DFT results

Sc2InN3 (space group I4/mmm) by PET-OMat-S+D3(BJ) (machine-learned potential) → volume 11.7 Å³ per atom
SrBiBS4 (space group C2/m) by PET-OMAD-S (machine-learned potential) → formation energy -0.93 eV per atom
YbHgSn (space group P63mc) by PBEsol (remark: doubtful: two programs disagree under PBEsol) → density of states within about 0.2 eV of the Fermi level 1.109 states/eV per atom
trigonal CsLiZrF6 (space group P312, #149) by LDA → mean electronic relative permittivity 2.077, long-wavelength refractive index (mean over directions) 1.441, birefringence (extraordinary less ordinary index) -0.002
KRbLaYTe3S (space group Pm) by HSE06 → bulk modulus 29 GPa
SnPt2S2TeSe3 (space group Cm) by rMS-RPBEl (remark: doubtful: it includes the strain energy of another functional's geometry) → formation energy -0.33 eV per atom
Ti2HfSb (space group P4/mmm), on the lattice of Ti2NbSb by PBEsol → resistivity times mean free path, ρλ (in the basal plane) 11.69 10⁻¹⁶ Ω m², resistivity times mean free path, ρλ (along c) 11.89 10⁻¹⁶ Ω m²
trigonal ordered Mg0.75Zn0.25O (space group P3m1, #156) by PET-OMAD-S (machine-learned potential) → mean lattice thermal conductivity at 300 K 37.08 W/(m K), lattice thermal conductivity across the c axis at 300 K 46.46 W/(m K), lattice thermal conductivity along the c axis at 300 K 18.31 W/(m K), mean lattice thermal conductivity at 300 K with a single isotope of each element 40.26 W/(m K)
monoclinic Cu2HgGeSTe2Se (space group Cm, #8), using the Cu2HgSiSTe2Se cell parameters by PBEsol → calculated band gap 0.00 eV
trigonal TiReSeTe3 (space group P3m1, #156) by SOGGA (remark: doubtful: it includes the strain energy of another functional's geometry) → formation energy -0.25 eV per atom
cubic ordered Zr0.5Ti0.5Zn2 (space group F-43m, #216), under biaxial strain of +2.25% in the (001) plane by BEEF-vdW → density of states within about 0.2 eV of the Fermi level 0.573 states/eV per atom, spin polarisation near the Fermi level -2.15 %, largest spin moment on one atom 1.184 μB, energy relative to the unstrained cell 8.917 meV/atom, mean in-plane stress, positive in tension 3.936 GPa
monoclinic MgZn2Al3 (space group P2/m, #10) by vdW-DF2 → density of states within about 0.4 eV of the Fermi level 0.372 states/eV per atom
tetragonal MgGa2Se4 (space group P-42m, #111) by PBEsol → bulk modulus 41 GPa
orthorhombic Sr2Cu (space group Pnnm, #58) by MACE-MPA-0 (machine-learned potential) → volume 40.6 Å³ per atom
orthorhombic CuSiO3 (space group Pmma, #51), under biaxial strain of +1% in the (001) plane by rVV10 (remark: not the ground state) → lowest optical phonon at the zone centre (negative if imaginary) 46.82 cm⁻¹
orthorhombic P3Cl (space group Cmc21, #36) by SevenNet-l3i5+D3(BJ) (machine-learned potential) (remark: doubtful: it relaxed to a cell whose proportions differ from the given one's by over 8%; without LO-TO splitting) → highest zone-center phonon 439 cm⁻¹
tetragonal Ti3GeO8 (space group P-4m2, #115), using the Sn3GeO8 cell parameters by r2SCAN → mean distance to the nearest neighbour 1.982 Å, mean distance from the Ti site to its 6 nearest neighbours 2.027 Å
monoclinic ordered CsNa0.5Li0.5ZnO2 (space group Cm, #8) by AM05 → electron effective mass 0.31 electron masses
rhombohedral AgTlSe2 (space group R-3m, #166), under biaxial strain of -1.2% in the (11-20) plane by HSE06 (remark: doubtful: the cells may differ in a second way, such as a distortion that only some of them made, so their differences needn't come from the stated change) → calculated band gap 0.00 eV; vs observed: unstrained AgTlSe2 (phase not stated): band gap = 0.7 eV
ZrV4W (space group F-43m), at 3 GPa by SevenNet-l3i5 (machine-learned potential) → lowest optical phonon at the zone centre (negative if imaginary) 64.80 cm⁻¹
monoclinic MoNbRuCu (space group P2/m, #10) by HSE06 (remark: without LO-TO splitting) → highest zone-center phonon 252 cm⁻¹
tetragonal MgAu2Se4 (space group I41/a, #88) by MACE-MPA-0 (machine-learned potential) → formation energy -0.33 eV per atom
monoclinic Sr4PtPd (space group C2/m, #12) by optB88-vdW → volume 38.8 Å³ per atom
Lu10CuAu (space group I4/mmm), -1.2% uniaxial strain along [001] by PBEsol → volume 24.9 Å³ per atom
cubic TiN (space group Pm-3m, #221) by PBEsol → volume 11.4 Å³ per atom; vs observed: TiN (Fm-3m): volume = 9.49 Å³/atom (diffraction)
LiAgZnBr4 (space group I-4) by SevenNet-l3i5 (machine-learned potential) → elastic constant C44 5.19 GPa, highest zone-centre vibration of the computed cell 281.3 cm⁻¹, energy of mixing from Ag2ZnBr4 and Li2ZnBr4 in the I-4 structure 0.489 meV/atom, Poisson's ratio (Hill average) 0.336, longitudinal speed of sound in a polycrystal 2.101 km/s, transverse speed of sound in a polycrystal 1.044 km/s
PdNiGe (space group P4/nmm) by HISS (remark: without LO-TO splitting) → highest zone-center phonon 308 cm⁻¹
rhombohedral GeHfO3 (space group R3m, #160) by LAK → formation energy -2.78 eV per atom
tetragonal SrAuZn3 (space group I4mm, #107) by HSE06 → volume 21.4 Å³ per atom
tetragonal TiPt2Ag (space group I4/mmm, #139) by HSEsol → calculated band gap 0.00 eV
trigonal Sc3Al2GaN6 (space group P3m1, #156) by r2SCAN → lowest optical phonon at the zone centre (negative if imaginary) 79.10 cm⁻¹, mean electronic relative permittivity 5.600, long-wavelength refractive index (mean over directions) 2.366, birefringence (extraordinary less ordinary index) -0.026
rhombohedral ordered Sb1.5As2.5Ga (space group R3m, #160) by r2SCAN (remark: doubtful: it relaxed to a cell whose proportions differ from the given one's by over 8%; without LO-TO splitting) → highest zone-center phonon 289 cm⁻¹